Calculated properties

MEAM (force field) predicts that PdCo (space group P-3m1) (-1% biaxial strain in the (0001) plane) (remark: not the ground state) has a volume per atom of 12.9 Å³/atom.

CHGNet 0.3.0 (machine-learned potential) gives Mg₃Sc (space group Pm-3m) a volume per atom of 23.1 Å³/atom.

PBEsol predicts that hexagonal trisodium antimonide (+0.8% biaxial strain in the (0001) plane) has a volume per atom of 29.3 Å³/atom. Experimentally, unstrained Na3Sb (P63/mmc) has a volume of 29.48 Å³/atom (diffraction).

PBEsol predicts that Na₃V₆N₁₁ (space group P4bm) (at 12 GPa) has a volume per atom of 11.1 Å³/atom.

optB88-vdW gives B2NAs (space group P-6m2) a volume per atom of 13.6 Å³/atom.

PBE gives 2H delafossite copper indium oxide a volume per atom of 14.2 Å³/atom. When CuInO2 (R-3m) is measured, the volume is 13.60 Å³/atom (diffraction).

PBE gives lead zirconate titanate 50/50 (space group I4mm) a volume per atom of 14.6 Å³/atom.

PET-OMat-S (machine-learned potential) predicts that TaVO5 (space group P21/m) (-1% uniaxial strain along [100]) has a volume per atom of 13.2 Å³/atom. As measured, unstrained TaVO5 (Pnma) has a volume of 16.19 Å³/atom (diffraction).

PBEsol gives lutetium orthoniobate (space group P-4m2) (at 12 GPa) a volume per atom of 10.4 Å³/atom.

rev-vdW-DF2 predicts that FeNiP₂S₆ (space group C2) has a volume per atom of 18.4 Å³/atom.

LDA predicts that NaCl-type stannous selenide has a volume per atom of 26.1 Å³/atom. In the lab, it shows a volume of 27.27 Å³/atom (diffraction).

PBEsol predicts that Mn₂NF (space group R-3m) (remark: not the ground state) has a volume per atom of 10.1 Å³/atom.

PET-OMAD-S (machine-learned potential) predicts that GeBiSbSe₄ (space group I-4m2) (at 4 GPa) has a volume per atom of 24.3 Å³/atom.

PET-OMat-S (machine-learned potential) predicts that 211 MAX phase Nb₂AlC (-0.75% biaxial strain in the (0001) plane) has a volume per atom of 14.7 Å³/atom.

PET-OMAD-S (machine-learned potential) predicts that L12 NbCo₃ (space group Pm-3m) (at 7.5 GPa) has a volume per atom of 11.2 Å³/atom.

PBEsol predicts that Li₄GeCO₆ (space group C2) has a volume per atom of 9.8 Å³/atom.

PBE+D3(BJ) gives LiNbNCl (space group P-6m2) (+2.4% biaxial strain in the (0001) plane) a volume per atom of 13.2 Å³/atom.

PET-OMat-S (machine-learned potential) predicts that Ge₂Y₂Te₅ (space group P-3m1) has a volume per atom of 32.9 Å³/atom.

PBE gives VNbCN (space group R3m) a volume per atom of 10.1 Å³/atom.

PBEsol+U gives Na3CuI4 (space group R-3m) (at 0.5 GPa) a volume per atom of 29.1 Å³/atom.

PBE gives LiAgO (space group I4/mmm) (started as I-4m2) a volume per atom of 13.7 Å³/atom.

LDA predicts that ScGa₂N₃ (space group P3m1) has a volume per atom of 12.1 Å³/atom.

rev-vdW-DF2 gives ordered Sn₀.₅Ge₀.₅O (space group P4/nmm) a volume per atom of 16.1 Å³/atom.

r2SCAN predicts that CSiO4 (space group I41md) (-1.2% uniaxial strain along [110]) has a volume per atom of 9.4 Å³/atom.

LDA predicts that Pt₃CoSi₄ (space group P2₁/m) (+3% biaxial strain in the (010) plane) has a volume per atom of 14.1 Å³/atom.

LDA predicts that RhSn (space group P2₁3) has a volume per atom of 16.5 Å³/atom. Measurements on RhSn (P213) find a volume of 16.92 Å³/atom (diffraction).

optB88-vdW predicts that WTeMo2O12 (space group Cm) (-1.5% biaxial strain in the (001) plane) has a volume per atom of 14.1 Å³/atom.

PBEsol gives GeSi2C2Sn (space group Imm2) (at 3 GPa) a volume per atom of 14.6 Å³/atom.

PBE predicts that MgCu₄Sn (space group F-43m) has a volume per atom of 14.9 Å³/atom.

PBE gives T′-praseodymium cuprate (space group I4/mmm) a volume per atom of 13.4 Å³/atom. In experiments on it, the volume is 13.69 Å³/atom (diffraction).

PET-MAD-S 1.6 (machine-learned potential) predicts that tetragonal molybdenum digermanide (+0.5% biaxial strain in the (001) plane) has a volume per atom of 15.1 Å³/atom. Experiment gives unstrained MoGe2 (Pnma) a volume of 15.65 Å³/atom (diffraction).

PET-OMat-S (machine-learned potential) gives CsHgSbSe₃ (space group Cmc2₁) (+1% biaxial strain in the (100) plane) a volume per atom of 34.7 Å³/atom.